First-principles data

Within DFT-HSE06, Zn3STe2 in Imm2, no. 44 is found to have a calculated direct gap Eg,dir of 2.071 eV.
Mg6SO3Se2 in P1 (+3% biaxial strain in the (100) plane) was studied in DFT-HSE06, where its calculated direct gap Eg,dir equals 2.549 eV.
ordered AlP0.25As0.75 in R3m, no. 160 was studied in GW (G₀W₀@r2SCAN), where its calculated direct gap Eg,dir equals 3.040 eV.
germanium oxide in Pna21, no. 33 (uniaxial strain ε = +0.5% along [100]) was studied in DFT-PBEsol, where its calculated direct gap Eg,dir equals 3.709 eV. In the lab, unstrained GeO2 (rutile, P42/mnm) shows a band gap of 4.6 eV.
Within rMS-RPBEl, Lu3O4Br in P4/mmm, no. 123 is found to have a calculated direct gap Eg,dir of 2.381 eV.
MgZn2S3 in P3m1, no. 156 was studied in DD-r2SCANH, where its calculated direct gap Eg,dir equals 4.172 eV.
Within r2SCANh, CuBiO4 in I-4, no. 82 is found to have a calculated direct gap Eg,dir of 1.653 eV.
Within DFT-HSE06, Cd3ZnO4 in P-43m (+0.5% biaxial strain in the (110) plane) is found to have a calculated direct gap Eg,dir of 1.210 eV, an energy difference ΔE with respect to the unstrained lattice of 0.356 meV atom⁻¹ and a mean in-plane normal stress in the tension-positive convention of 0.757 GPa. Experimentally, unstrained Cd3ZnO4 (alloy, Fm-3m) has an optical gap of 2.8 eV.
Within rMGGAC, GaAlB2N4 in Amm2, no. 38 (-1.5% (001) biaxial strain) is found to have a calculated direct gap Eg,dir of 4.067 eV.
rhombohedral germanium monotelluride (1.5 GPa) was studied in BLYP, where its calculated direct gap Eg,dir equals 0.745 eV.
InGaS3 in Cmc21, no. 36 (+1.5% (010) biaxial strain) was studied in HSE06+D3, where its calculated direct gap Eg,dir equals 2.774 eV, its energy difference ΔE with respect to the unstrained lattice equals 4.115 meV atom⁻¹ and its mean in-plane normal stress in the tension-positive convention equals 1.973 GPa. In the lab, unstrained InGaS3 (P61) shows a band gap of 2.73 eV (imaging spectroscopic ellipsometry).
Ba3SrTa2S9 in P-3m1, no. 164 was studied in DD-r2SCANH, where its calculated direct gap Eg,dir equals 1.771 eV.
Hf4TiS6Se4 in P3m1, no. 156 was studied in HSEsol, where its calculated direct gap Eg,dir equals 0.966 eV.
AlAsSnSe in P3m1, no. 156 was studied in DD-RSH-CAM, where its calculated direct gap Eg,dir equals 1.381 eV.
K4NiSb2S8 in P-1, no. 2 was studied in HISS+SOC, where its calculated direct gap Eg,dir equals 3.507 eV and its hole eff. mass (directional harmonic avg.) equals 2.188 m_e.
Within evGW0@r2SCAN, CaMg2AsSb in P3m1, no. 156 is found to have a calculated direct gap Eg,dir of 2.137 eV.